zinc blende aluminum arsenide (space group F-43m), (110) facet, 10.1 Å thick by PET-OMat-S (machine-learned potential) → surface energy 0.71 J/m²
Al4SbAs2P (space group P-42m) by PET-OMat-S (machine-learned potential) → bulk modulus 64 GPa
rock salt titanium nitride, neutral nitrogen monovacancy, 32 atoms/cell by GGA-PBE → mean outward shift of the defect site's first shell of neighbours 0.091 Å, largest shift of a host atom 0.091 Å
CrMo3C2N2 (space group P-6m2), (11-20) facet, 4.2 Å thick by GGA-PBE (remark: doubtful: it includes the strain energy of another functional's geometry) → surface energy 2.75 J/m²
Ga6AlInP6As2 (space group P1) by GGA-PBEsol → volume 21.4 Å³ per atom
Ga2TeSe (space group P3m1), 2D form, 2-layer stack by PBE+D3(BJ) → cleavage energy 0.32 J/m²
CGeSi6 (space group P3m1), phosphorus-for-germanium substitution, substitution level 1/4 by GGA-PBE → lattice constant a 3.686 Å, lattice constant c 12.24 Å, mean distance from the doped site to its 4 nearest neighbours 2.309 Å, change in volume per atom -0.845 %
HfSSe (space group C2/m), 2D form, 1 ML by PBE+D3(BJ) → hole mass (harmonic mean over directions) 0.208 m_e
boron nitride (space group P-6m2), 2D form, 3-layer stack by rVV10 → cleavage energy 0.46 J/m²
SnSb2Te4 (space group R-3m), 2D form, 2-layer stack by rev-vdW-DF2 → mean electron mass 0.09 electron masses
pyrargyrite (silver thioantimonite) by vdW-DF-cx → calculated widest gap near the Fermi level 0.285 eV, calculated gap between filled and empty levels 0.285 eV [measured: optical gap 1.93 eV (pyrargyrite, single crystal, 300 K, synthetic crystal, absorption edge)]
CrNbSe4 (space group P2/m), 2D form, 1 ML by GGA-PBE → work function 5.23 eV
magnesium metagermanate (space group C2/m) by GGA-PBE → volume 10.9 Å³ per atom [measured: MgGeO3 (C2/c): volume 10.88 Å³/atom (293 K, diffraction)]
Mg2ZnCl6, 2D form by HSE → calculated band gap 6.46 eV
pyrite-type gold diantimonide, neutral gold antisite on the antimony site, 24 atoms/cell by GGA-PBE → mean outward shift of the defect site's first shell of neighbours -0.031 Å, largest shift of a host atom 0.248 Å
hafnium silicate (space group Cmmm), (010) facet, 13.0 Å thick by GGA-PBE → electron affinity 5.78 eV
2H-molybdenum ditelluride, 2D form, 3-layer stack by vdW-DF-cx → hole mass (harmonic mean over directions) 1.651 m_e
magnesium tantalate (space group P42/mnm), (100) facet, 4.7 Å thick by MACE-MPA-0 (machine-learned potential) → surface energy 0.96 J/m²
SnBiSbSe4 (space group R3m), 2D form, 1 ML by LDA (remark: doubtful) → ionization potential 5.58 eV
MgZnO2 (space group R-3m), neutral magnesium monovacancy, 28 atoms/cell by GGA-PBEsol (remark: doubtful: the moment doesn't fit the electron count, so bands are partly filled on this k-mesh) → net spin moment of the cell 1.694 μB, largest spin moment on one atom 0.136 μB
MoNbTe4 (space group P-6m2), neutral Te vacancy (next to 3 Nb), 24-atom cell by LDA → density of states within about 0.4 eV of the Fermi level 0.281 states/eV per atom
HgSnNP (space group P3m1), neutral native tin interstitial, 36-site supercell, all Δμ = 0 relative to the elemental phases by PET-OMat-S (machine-learned potential) → defect formation energy -0.47 eV
ZrHf2N4 (space group Pm), neutral fluorine interstitial, 28-site supercell, all Δμ = 0 relative to the elemental phases by vdW-DF (remark: doubtful: it includes the strain energy of another functional's geometry) → defect formation energy -2.31 eV
YGaInN3 (space group Cm) by MACE-MPA-0+D3(BJ) (machine-learned potential) → shear modulus (Hill average) 41.26 GPa, Young's modulus (Hill average) 111.6 GPa, highest zone-centre vibration of the computed cell 601.0 cm⁻¹